Simulation summary

r²SCAN gives YMg2As2 (P-3m1) a min. optical phonon freq. at Γ (imag. as negative) of 129.0 1/cm.
HSE06 gives NbTa5Ti2 (I4/mmm) a min. optical phonon freq. at Γ (imag. as negative) of -67.60 1/cm.
HSE06 predicts that MgRhCuIn (Pmmm) has a min. optical phonon freq. at Γ (imag. as negative) of 57.46 1/cm.
r²SCAN predicts that AlInPSb (P3m1) has a min. optical phonon freq. at Γ (imag. as negative) of 52.23 1/cm, an average lattice thermal conductivity at 300 K of 33.29 W/(m·K), a κ_ph(300 K) perpendicular to the c axis of 35.05 W/(m·K), a c-axis lattice thermal conductivity at 300 K of 29.79 W/(m·K) and an orientation-averaged phonon thermal conductivity at 300 K for isotopically pure material of 33.55 W/(m·K).
r²SCAN gives GaLi2LuS4 (I-4) a min. optical phonon freq. at Γ (imag. as negative) of 91.62 1/cm.
PBEsol gives InCo2PdSb (P3m1) a min. optical phonon freq. at Γ (imag. as negative) of 90.61 1/cm.
SevenNet-0 (machine-learned potential) predicts that LaPtAs (I41md) (+3% biaxial strain in the (110) plane) has a min. optical phonon freq. at Γ (imag. as negative) of 39.56 1/cm.
PBEsol gives MoHfB4 (Immm) a min. optical phonon freq. at Γ (imag. as negative) of 166.7 1/cm, an electron-phonon coupling constant λ of 0.519 and an average distance an electron travels between collisions at 300 K of 7.648 nm.
HISS gives Zn2CuY3 (P4/mmm) a min. optical phonon freq. at Γ (imag. as negative) of 77.70 1/cm.
r²SCAN predicts that Au2K3I (P4/mmm) has a min. optical phonon freq. at Γ (imag. as negative) of 28.72 1/cm.
HSE06 predicts that Ir2BaBAs (I4mm) has a min. optical phonon freq. at Γ (imag. as negative) of 80.60 1/cm.
PBEsol predicts that Rb2KTlI4 (P2/m) (-2.4% uniaxial strain along [100]) has a min. optical phonon freq. at Γ (imag. as negative) of 20.77 1/cm, an average high-frequency dielectric constant of 3.483 and a long-wavelength refractive index n_∞ averaged over polarisation directions of 1.866.
PBEsol gives ZnHg5S2Te4 (P3m1) (on the lattice of Cd5ZnS2Te4) a min. optical phonon freq. at Γ (imag. as negative) of 12.63 1/cm.
PBEsol predicts that Ti4RhCu (Cmmm) has a min. optical phonon freq. at Γ (imag. as negative) of 109.0 1/cm.
PET-OMAD-S (machine-learned potential) gives CaCuPtSi2 (I-4m2) (+2.4% biaxial strain in the (001) plane) a min. optical phonon freq. at Γ (imag. as negative) of 71.89 1/cm.
In the lab, unstrained RuAl (Pm-3m) shows a resistivity of 14.3 μΩ cm (polycrystal, 300 K, van der Pauw). r²SCAN predicts that B2 RuAl (Pm-3m) (-4.5% uniaxial strain along [111]) has a min. optical phonon freq. at Γ (imag. as negative) of 309.4 1/cm, a phonon contribution to the basal-plane electrical resistivity at 300 K of 6.994 uOhm cm, a c-axis electron-phonon resistivity at 300 K of 6.483 uOhm cm, an electron-phonon coupling constant λ of 0.389 and an average distance an electron travels between collisions at 300 K of 8.797 nm.
r²SCAN predicts that PbNb2O6 (C2/m) (-3% biaxial strain in the (001) plane) has a min. optical phonon freq. at Γ (imag. as negative) of 56.01 1/cm.
Measurements on unstrained InCuSe2 (chalcopyrite, I-42d) find a thermal conductivity of 3.7 W/(m K) (300 K) and a thermal conductivity of 0.086 W/(cm K). r²SCAN predicts that α-InCuSe2 (+1.6% uniaxial strain along [110]) has a min. optical phonon freq. at Γ (imag. as negative) of 57.87 1/cm, an average lattice thermal conductivity at 300 K of 7.282 W/(m·K), a κ_ph(300 K) perpendicular to the c axis of 7.314 W/(m·K), a c-axis lattice thermal conductivity at 300 K of 7.218 W/(m·K) and an orientation-averaged phonon thermal conductivity at 300 K for isotopically pure material of 7.320 W/(m·K).
PET-MAD-S 1.6 (machine-learned potential) predicts that TaScMg (I4mm) (on the lattice of MgScZr) has a min. optical phonon freq. at Γ (imag. as negative) of 162.2 1/cm.
PBEsol gives MoW2Ta2 (I4mm) (+3% uniaxial strain along [100]) a min. optical phonon freq. at Γ (imag. as negative) of 94.24 1/cm.
PBEsol predicts that Pb2SbBr (R-3m) has a min. optical phonon freq. at Γ (imag. as negative) of 57.09 1/cm.
PBEsol gives MgCd5S6 (R3) a min. optical phonon freq. at Γ (imag. as negative) of 43.73 1/cm, an average high-frequency dielectric constant of 5.767 and a long-wavelength refractive index n_∞ averaged over polarisation directions of 2.401.
PET-OMAD-S (machine-learned potential) gives LaTeBr (P4/nmm) a min. optical phonon freq. at Γ (imag. as negative) of 40.97 1/cm, an average lattice thermal conductivity at 300 K of 0.785 W/(m·K), a κ_ph(300 K) perpendicular to the c axis of 0.854 W/(m·K), a c-axis lattice thermal conductivity at 300 K of 0.648 W/(m·K) and an orientation-averaged phonon thermal conductivity at 300 K for isotopically pure material of 0.786 W/(m·K).
AM05 gives InZrSc2 (P4/mmm) a min. optical phonon freq. at Γ (imag. as negative) of 107.2 1/cm.